DFT results

Within GGA-PBE, SrRuO3 (I4/mcm) is found to have an atomic volume of 12.4 Å3/atom. As measured, SrRuO3 (Pnma) has a volume of 12.08 Å³/atom (diffraction).

Sn2Si2GeC3 (R3m) was studied in GGA-PBE (remark: doubtful: the cell and its end members may not have kept one structure), where its mixing energy relative to SnSiGe2 and SnSiC2 in the R3m structure equals 56.40 meV atom⁻¹.

Within GGA-PBE, sodium magnesium silver oxide (Na11MgAg4O8) (C2, #5) is found to have a calculated largest eigenvalue gap in the neighborhood of the Fermi level of 0.934 eV and a calculated energy gap between occupied and unoccupied states of 0.000 eV.

Within AM05, a neutral lattice vacancy (V_Ru) in fcc Ru (27 atoms per supercell, pure elements as reference) (remark: doubtful: it includes the strain energy of another functional's geometry) is found to have a ΔE_f of 2.82 eV.

Within HSE, the (1 1 0) surface of zinc-blende ZnSe (F-43m, #216) (film 12.2 angstroms in thickness) is found to have an electron affinity (EA) of 3.66 eV. Experimentally, the (110) surface of ZnSe (F-43m) has an electron affinity of 4.12 eV ((110) face, photoemission ionisation energy minus band gap).

A neutral B interstitial in ScZr2C3 (I4/mmm) (30-atom cell) was studied in LDA, where its maximum change in position of a host atom equals 0.299 Å.

Within GGA-PBE, the (0 1 0) surface of TaNbAsP (Imm2, #44) (film 5.1 angstroms in thickness) is found to have a density of states N(E) averaged over approximately E_F ± 0.2 eV of 0.967 states/eV per atom.

Silicon on the aluminum site (Si_Al) in indium aluminum sulfide (InAlS3) (R-3, #148) (sublattice concentration 1/6) was studied in PBE+D3(BJ) (remark: doubtful: it includes the strain energy of another functional's geometry), where its energy of substitution equals 2.30 eV.

Within GGA-PBE, neutral interstitial oxygen (O_i) in Sn3SiC4 (P-43m, #215) (periodic cell with 32 atoms) is found to have a maximum change in position of a host atom of 0.613 Å.

The (100) surface of TiNiGe2 (Pmn21) (5.8 Å film) was studied in GGA-PBEsol, where its density of states N(E) averaged over approximately E_F ± 0.2 eV equals 0.782 states/eV per atom.

Within rVV10, gold on the tin site (Au_Sn) in SnGeSeTe (R3m, #160) (sublattice concentration 1/7) is found to have a calculated largest eigenvalue gap in the neighborhood of the Fermi level of 0.331 eV and a calculated energy gap between occupied and unoccupied states of 0.000 eV.

Si substituting for Sb in In3AlSb2As2 (C2) (25% Si) was studied in LDA, where its calculated energy gap between occupied and unoccupied states equals 0.000 eV.

Within LDA, the (11-20) surface of MgZnSSe (P3m1) (6.1 Å film) is found to have a surface formation energy of 0.52 J/m².

Within LDA, Rh3Te4 (C2/m) (remark: doubtful: it includes the strain energy of another functional's geometry) is found to have a formation energy of -0.33 eV atom⁻¹.

Within PET-MAD-S 1.6+D3(BJ) (machine-learned potential), rubidium lanthanum fluoride (RbLaF4) (R-3m, #166) is found to have a C44 of 22.91 GPa.

Antimony on the zinc site (Sb_Zn) (site 4 of 4) in BeZn4SeTe4 (Cm, #8) (sublattice concentration 1/12) was studied in MACE-MPA-0 (machine-learned potential), where its energy of substitution equals 2.43 eV.

The (11-20) surface of In2GaPAs2 (P3m1, #156) (film 6.2 angstroms in thickness) was studied in LDA, where its electron affinity (EA) equals 4.79 eV.

A 2D slab of CrSiTe3 (R-3, #148) (2-layer slab) was studied in LDA, where its average electron effective mass equals 0.62 mₑ.

Within GGA-PBEsol, the (1 0 0) surface of orthorhombic RuB2 (film 5.7 angstroms in thickness) is found to have a vacuum work function of 5.17 eV.

Bi substituting for Sb in Li2AgSb (Cmcm) (1 in 8) was studied in PET-OMat-S (machine-learned potential), where its energy of substitution equals 0.37 eV.

Within LDA, neutral interstitial hydrogen (H_i) in CdZnSSe (P3m1, #156) (periodic cell with 36 atoms) (remark: doubtful) is found to have a total spin moment m_s of the cell of 0.289 μ_B and a largest atomic spin magnetic moment of 0.090 μ_B.

Within r²SCAN, the (0 1 0) surface of Bi2Sb2Te5Se (Cm, #8) (film 6.4 angstroms in thickness) (remark: doubtful: it includes the strain energy of another functional's geometry) is found to have a surface formation energy of 0.36 J/m².

The (11-20) surface of Al4PAs2Sb (R3m, #160) (film 8.2 angstroms in thickness) was studied in GGA-PBE, where its average nearest-neighbor distance ⟨d_NN⟩ equals 2.448 Å, its slab thickness between the outermost nuclei equals 7.374 Å and its minimum nearest-neighbour distance equals 2.343 Å.

CuIr3 intermetallic (Pm-3m, #221) was studied in r²SCAN, where its density of states N(E) averaged over approximately E_F ± 0.4 eV equals 1.281 states/eV per atom.